Computed values

PBEsol gives the AgBO2(100) surface (space group C2/c) (8.7 Å film) a calculated band gap of 0.9 eV.
PBEsol predicts that MnRh6Al5 intermetallic (space group Cmmm) has a polycrystalline longitudinal elastic wave velocity vl of 6.518 km s⁻¹, a transverse sound velocity vt of the polycrystalline aggregate of 3.634 km s⁻¹ and an elastic Debye temperature θD of 509.9 K.
BEEF-vdW predicts that La3Zn2Al intermetallic (space group P4/mmm) has an electronic DOS in a window of about ±0.2 eV centered on the Fermi energy of 1.090 states/eV per atom.
PBEsol+D3(BJ) predicts that Cd5Zn2Se2Te5 (space group R3m) has a calculated widest band gap in the vicinity of the Fermi level of 0.230 eV and a calculated energy of the lowest unoccupied state relative to the highest occupied state of 0.230 eV.
r2SCAN predicts that a neutral Ba interstitial in BaNbAs (space group P4/nmm) (48-atom cell, from the pure elements) has a formation energy E_f of 2.2 eV.
BEEF-vdW gives As2PSr3 (space group P-62m) (remark: doubtful: it includes the strain energy of another functional's geometry) a formation energy from the elements of -1.1 eV/atom.
HSE06 predicts that CdLi2SeSiTe3 (space group Cm) has a modulus of rigidity (Hill average) of 13.88 GPa, a Hill Young's modulus EH of 36.22 GPa, a Li2CdSiSe4–Li2CdSiTe4 mixing energy (I-42m endmembers as reference) of 5.699 meV/atom, a Poisson's ratio νH in the Hill approximation of 0.305, a polycrystalline longitudinal elastic wave velocity vl of 3.330 km s⁻¹ and a transverse sound velocity vt of the polycrystalline aggregate of 1.764 km s⁻¹.
HSE06 gives FeCoPtNi (space group I-4m2) (remark: doubtful: the cells may be in different spin or electronic states, so their differences needn't come from the stated change) a net magnetization of 1.6 μB per atom. In experiments on Fe0.25Co0.25Ni0.25Pt0.25 (alloy, Fm-3m), the saturation moment per atom is 1.464 μB (magnetization isotherm at 50 K).
HSE06 predicts that the (101) facet of Ag3Cu2 intermetallic (space group P4/nmm) (8.4 Å film) (remark: doubtful: it includes the strain energy of another functional's geometry) has a surface formation energy of 1.0 J/m².
HSE06 gives Cs2PdH4 (space group P42/mnm) a calculated band gap of 4.2 eV.
r2SCAN gives AsBiCu6S8 (space group F-43m) a formation energy from the elements of -0.3 eV/atom.
PBEsol gives Hf substituting for Sc (next to 12 Al, 3 La and 1 Sc) in LaSc3Al8 (space group Cm) (1 in 9) a substitutional energy of 0.4 eV.
r2SCAN gives the NOZr4(110) surface (space group I41md) (5.4 Å film) a calculated band gap of 0.0 eV.
PBEsol predicts that BaSrHfZrO6 (space group F-43m) has a volume per atom of 14 Å³ per atom.
PBEsol predicts that the (110) surface of WVO4 (space group I41md) (4.7 Å film) has a VBM depth below vacuum of 5.2 eV.
r2SCAN gives the (11-20) surface of HgGaSbTe (space group R3m) (4.4 Å film) an E_vac − E_CBM of 3.8 eV.